vaterite CaCO3 (C2 model); r2SCAN; incompressibility 71 GPa; vs measured: CaCO3 (R-3c): bulk modulus 76.1 GPa (Brillouin spectroscopy)
BiSbPo in P3m1, #156; r2SCAN+rVV10; incompressibility 37 GPa
NaMgP in P63mc, #186; r2SCAN; incompressibility 48 GPa
Cs3RbPb2Ge2 in C2; r2SCAN; incompressibility 10 GPa
NaAgI2 in P4/mmm, #123; r2SCAN+rVV10; incompressibility 30 GPa
gillespite (BaFeSi4O10); r2SCAN+U; incompressibility 89 GPa; vs measured: bulk modulus 62 GPa (gillespite I (tetragonal), single crystal, isothermal, static compression)
Ti7Cd3C4 in R-3m, #166; r2SCAN; incompressibility 134 GPa
MgZnBe2S4 in I-4, #82; r2SCAN+rVV10; incompressibility 83 GPa
CoTaO4 in I41md, #109; r2SCAN+U; incompressibility 226 GPa
Cu7TlS in P4/nmm, #129; r2SCAN+rVV10; incompressibility 71 GPa
Zr4Ti5As2 in Pbam, #55; LDA; incompressibility 135 GPa
Sr3TiNb4O15 in Pc, #7; r2SCAN+rVV10; incompressibility 129 GPa
MgAl2SiN4 in P21, #4; r2SCAN; incompressibility 197 GPa
LiGeTaO5 in P21/c; r2SCAN+rVV10; incompressibility 103 GPa
CaAu3HgBi in R3m; r2SCAN; incompressibility 90 GPa
Be7SiN6 in P42/nnm, #134; r2SCAN; incompressibility 220 GPa
LuScSbTe in Pmma; r2SCAN; incompressibility 68 GPa
Bi4CuSnIr7Te3Se8 in R3, #146; r2SCAN; incompressibility 118 GPa
AgCuHgSnTe4 in I-4, #82; r2SCAN+rVV10; incompressibility 48 GPa
InAlSb2 in R3m, #160; r2SCAN+rVV10; incompressibility 51 GPa
WMoTe2S2 in Pmc21, #26; r2SCAN+rVV10; incompressibility 52 GPa
CaLaC4 in P4/mmm; r2SCAN; incompressibility 80 GPa
PaNi3 in P63/mmc, #194; r2SCAN; incompressibility 179 GPa
Zr3S2 in P63/mmc; r2SCAN; incompressibility 132 GPa
Zn2SiSe4 in I-42m; r2SCAN+rVV10; incompressibility 46 GPa
Ba2NiUO6 in Fm-3m; r2SCAN+U; incompressibility 125 GPa
TaW2N in P4/nmm, #129; r2SCAN; incompressibility 334 GPa
Ca4MgAl10C10 in P-3m1, #164; r2SCAN; incompressibility 134 GPa
Al2PON3 in P21/m, #11; r2SCAN; incompressibility 192 GPa
HfMoC2 in P4/mmm, #123; r2SCAN; incompressibility 291 GPa
Ta5Nb4Ni28 in C2/m, #12; r2SCAN; incompressibility 237 GPa
AgCrS2 in R3m, #160; r2SCAN; incompressibility 84 GPa